DFT results

bare amorphous InGaZnO4, C atom (in C2H6Ga; bonded to 3 H and Ga; C-Ga 1.97 Å) of reacted GaMe3 (split into C2H6Ga (on O) and CH3 (on Ga)), coverage 0.86 per nm² by HSE06 ΔSCF on r2SCAN+rVV10 geometries (remark: its lab check passed, but had no case like this; one small patch, and a learned potential made the glass; other products may be lower) → C 1s binding energy (referenced to the vacuum level of the adsorbate-free surface, calibrated to one measured line) 290.01 eV
gas-phase dissociation dmap → (CH3)2NCH2CHCH3 + O, parent molecule: 1-dimethylamino-2-propoxyl radical by B2GP-PLYP-D3(BJ)//ωB97X-D3(BJ) (remark: not checked against measurements) → BDE at 0 K 3.84 eV
the gas-phase abstraction MoO2I2 + SiCl3 → MoO2I + SiCl3I by transition-state theory with Eckart tunneling on PBE0-D3(BJ)//ωB97X-D3(BJ) (remark: not checked against measurements; part of the path wasn't followed, so the barrier may be higher; overstated, as the saddle lies below the reactants) → log10 rate constant (cm3 molecule-1 s-1, 100 °C, high-P limit) -13.2, log10 rate constant (cm3 molecule-1 s-1, 200 °C, high-P limit) -13.7, log10 rate constant (cm3 molecule-1 s-1, 300 °C, high-P limit) -13.9, log10 rate constant (cm3 molecule-1 s-1, 400 °C, high-P limit) -14.1
amorphous oxide with a metal composition of In:Ga:Zn = 1:1:2, O atom (bonded to 4 In; 2.77 Å from the defect) at an O vacancy holding one H (charge +1; as H on metal; the missing O was bonded to 2 In and 2 Zn; nearest metals Zn at 1.8 Å, In at 2.1 Å, In at 2.3 Å, Zn at 2.5 Å and In at 3.1 Å) by HSE06 on r2SCAN geometries (remark: such values missed their lab check; a learned potential made the glass) → electric quadrupole coupling constant C_Q of the O-17 nucleus 4.78 MHz
t-phase HfO$_{2}$ (space group P42/nmc) with 25 cation% Ge, no applied stress, one SQS realization with cell contents Hf$_{24}$Ge$_{8}$O$_{64}$ by HSE06 (remark: not checked against measurements; the tetragonal cell is distorted, and is tetragonal only on average) → shortest pseudocubic lattice parameter 4.947 Å, intermediate axis length of the pseudocubic unit cell 5.015 Å, longest edge of the pseudocubic cell 5.304 Å
A15 Nb$_{3}$Al by r2SCAN (remark: the lattice has imaginary phonons at 295 K in one or more functionals) → unit-cell parameter a 5.184 Å; vs experimental value: a = 5.19 Å (powder)
an isolated pair of neutral N and Pb atoms, lowest electronic state found, head-on collision, by centre-of-mass energy by scalar-relativistic MP2 (remark: not checked against measurements; lacks spin-orbit coupling, which matters here) → internuclear separation at closest approach for E = 1 eV 1.576 Å, internuclear separation at closest approach for E = 3 eV 1.501 Å, internuclear separation at closest approach for E = 10 eV 1.356 Å, internuclear separation at closest approach for E = 30 eV 1.171 Å, internuclear separation at closest approach for E = 100 eV 0.927 Å, internuclear separation at closest approach for E = 300 eV 0.702 Å
OH-terminated amorphous SiO$_{2}$ (4.1 OH nm⁻²), W(CO)6 adsorbed on a full inhibitor layer of (dimethylamino)trimethylsilane (bound by SiMe3(NMe2) + H* → SiC3H9* + C2H7N; 2.8 per nm²), less one molecule per cell,, at a gas pressure of 10 Pa, in a 1.45 nm² simulation cell by transition-state theory on rev-vdW-DF2//r2SCAN+rVV10 (remark: not checked against measurements; one patch of a glass that a learned potential made; the slab has a lower form; with estimated vibrations) → base-10 logarithm of the equilibrium fractional coverage of the intact adsorbate at 250 °C, without reactions -8.7
OH-terminated amorphous Al$_{2}$O$_{3}$ (7.2 OH nm⁻²), reaction O-H* + MoO2Cl2 → O-MoO2Cl* + HCl at a full inhibitor layer of chlorotrimethylsilane (bound by SiMe3Cl + H* → SiC3H9* + HCl; 2.7 per nm²), less one molecule per cell,, 1.11 nm² supercell by r2SCAN+rVV10 (remark: not checked against measurements; one patch of a glass that a learned potential made; the slab has a lower form) → TS energy relative to separated reactants -0.10 eV, transition-state energy relative to the adsorbed state 1.09 eV, ΔE$_{r}$ for forming the adsorbed products from the non-interacting reactants -0.66 eV, energy of the separated products relative to the separated reactants -0.27 eV
isolated system of one neutral zinc atom and one neutral tantalum atom, lowest electronic state found, interaction energy divided by the bare nuclear Coulomb repulsion by scalar-relativistic r2SCAN (remark: not checked against measurements) → screening function χ at an internuclear separation of 0.35 Å 0.0857, screening function χ at an internuclear separation of 0.4 Å 0.0659, screening function χ at an internuclear separation of 0.45 Å 0.0518, screening function χ at an internuclear separation of 0.5 Å 0.0413, screening function χ at an internuclear separation of 0.6 Å 0.0264, screening function χ at an internuclear separation of 0.7 Å 0.0167
bare beta-Si$_{3}$N$_{4}$(0001), etch step *NH2 + *NH → *N + NH3(g) (NH3 forming from NH2 and a neighbouring NH; once the site has reacted with 3 HF), 1.50 nm² surface cell by transition-state theory on ωB97M-V//r2SCAN+rVV10 (remark: not checked against measurements; the initial surface may have a lower form; the products lie above the transition state; the surface is metastable, as it has a lower form) → log10(k/s⁻¹) for barrier crossing at 25 °C -4.9, log10(k/s⁻¹) for barrier crossing at 250 °C 2.9, log10(k/s⁻¹) for barrier crossing at 600 °C 7.2
W in Im$\bar{3}$m, silicon atoms randomly occupying tungsten lattice sites, defect-to-lattice-site ratio 3.0:100 by LDA on PBEsol geometries → density of states at the Fermi level 0.44 states/(eV atom)
gas-phase dissociative ionization e⁻ + Si(iPr)F2 → SiF2⁺ + iPr + 2 e⁻ by CCSD(T)//ωB97X-D3(BJ) (remark: not checked against measurements) → reaction threshold energy from thermochemistry at 0 K 12.24 eV
diamond (C), Au$_{\mathrm{C}}$ by r2SCAN (remark: the spin is unsure) → number of unpaired electrons (q = +2) 1, number of unpaired electrons (q = -1) 2, number of unpaired electrons (q = -2) 1, Au site-projected magnetic moment inside the PAW augmentation sphere, defect charge +2 0.24 μ_B, Au site-projected magnetic moment inside the PAW augmentation sphere, defect charge -1 0.52 μ_B, Au site-projected magnetic moment inside the PAW augmentation sphere, defect charge -2 0.27 μ_B
NiSi in Pnma, B$_{\mathrm{i}}$, lowest-energy site, B coordinated by 4 Si and 6 Ni, referenced to α-rhombohedral B by r2SCAN+rVV10 on rescaled r2SCAN geometries (remark: not checked against measurements) → E$_{sol}$ (no ZPE) 2.13 eV
borosilicate glass with a 4:15 molar ratio of boron to silicon (model composition Si$_{30}$B$_{8}$O$_{72}$), reaction Si-O + H2O → Si-OH + H-O of one molecule with one Si-O bond, scission of a representative 1.63 Å bond, with 4 O around the attacked silicon and 2 Si subtending 140° at the leaving oxygen by PBE0-D3(BJ) on r2SCAN+rVV10 geometries (remark: the glass is a bond-switching model) → theoretical E$_{g}$(Γ) before the molecule arrives 8.24 eV, theoretical E$_{g}$ (supercell, Γ, pre-reaction complex) 7.99 eV, theoretical zone-center band gap of the transition-state supercell 7.97 eV, theoretical zone-center band gap of the reacted supercell 8.17 eV